CsCl-type MnNi / revPBE / near-Fermi-level density of states (DOS, window half-width ≈ 0.2 eV): 0.750 states/eV per atom / average Fermi velocity: 3.484 10⁵ m/s / degree of spin polarisation around EF: -64.39 % / highest spin magnetic moment among all atomic sites: 3.426 μ_B
CoNi3Si4 [R3, no. 146], biaxially strained by +2% in the (0001) plane / DFT (r2SCAN) / near-Fermi-level density of states (DOS, window half-width ≈ 0.2 eV): 0.274 states/eV per atom
Ga4Ni3Pt [R3, no. 146] / PW91 / near-Fermi-level density of states (DOS, window half-width ≈ 0.2 eV): 0.329 states/eV per atom
ZrCu [Pm-3m], +0.75% biaxial strain in the (001) plane / DFT (PBE) / near-Fermi-level density of states (DOS, window half-width ≈ 0.2 eV): 1.414 states/eV per atom / average Fermi velocity: 2.897 10⁵ m/s / ΔE vs. the undeformed cell: 0.022 meV/atom
Al4CoPtRu2 [P4/mmm, no. 123] / r²SCAN+rVV10 / near-Fermi-level density of states (DOS, window half-width ≈ 0.2 eV): 0.353 states/eV per atom
Li4CoAuIn2 [R3m] / DFT (PBEsol) / near-Fermi-level density of states (DOS, window half-width ≈ 0.2 eV): 0.531 states/eV per atom / degree of spin polarisation around EF: -18.84 % / highest spin magnetic moment among all atomic sites: 0.482 μ_B
rutile-type iridium(IV) oxide / WC / near-Fermi-level density of states (DOS, window half-width ≈ 0.2 eV): 0.482 states/eV per atom
BaMn2O3 [Cmmm] / DFT (PBEsol) / near-Fermi-level density of states (DOS, window half-width ≈ 0.2 eV): 0.365 states/eV per atom / degree of spin polarisation around EF: -29.23 % / highest spin magnetic moment among all atomic sites: 3.355 μ_B; vs lab value: BaMn2O3 (monoclinic low-temperature antiferromagnetic phase, C2/m): ordered moment = 4.7 μB (for Mn, neutron powder diffraction)
BiS4V [P-6m2, no. 187] / DFT (r2SCAN) / near-Fermi-level density of states (DOS, window half-width ≈ 0.2 eV): 0.511 states/eV per atom / degree of spin polarisation around EF: 18.47 % / highest spin magnetic moment among all atomic sites: 1.179 μ_B
YRh2 [Fd-3m] / DFT (PBEsol) / near-Fermi-level density of states (DOS, window half-width ≈ 0.2 eV): 0.556 states/eV per atom
FK2N [P-6m2, no. 187], at 5 GPa / DFT (PBEsol) / near-Fermi-level density of states (DOS, window half-width ≈ 0.2 eV): 0.647 states/eV per atom
O4TaV [Cmmm, no. 65] / DFT (r2SCAN) / near-Fermi-level density of states (DOS, window half-width ≈ 0.2 eV): 0.325 states/eV per atom / degree of spin polarisation around EF: 99.99 % / highest spin magnetic moment among all atomic sites: 1.836 μ_B
Ge2Si2Ti3Zr [Pm, no. 6], biaxially strained by +1.6% in the (010) plane / DFT (PBE) / near-Fermi-level density of states (DOS, window half-width ≈ 0.2 eV): 0.453 states/eV per atom / ΔE vs. the undeformed cell: 6.110 meV/atom / average in-plane stress (σxx + σyy)/2 (tensile > 0): 3.694 GPa
C15 ScAl2 [Fd-3m], at 2.5 GPa / DFT (r2SCAN) / near-Fermi-level density of states (DOS, window half-width ≈ 0.2 eV): 0.555 states/eV per atom
NiPdSi4Ti2 [Pm, no. 6], +2.4% uniaxial deformation along [001] / DFT (PBE) / near-Fermi-level density of states (DOS, window half-width ≈ 0.2 eV): 0.488 states/eV per atom
ReS4W [P-6m2, no. 187] / optB86b-vdW / near-Fermi-level density of states (DOS, window half-width ≈ 0.2 eV): 0.580 states/eV per atom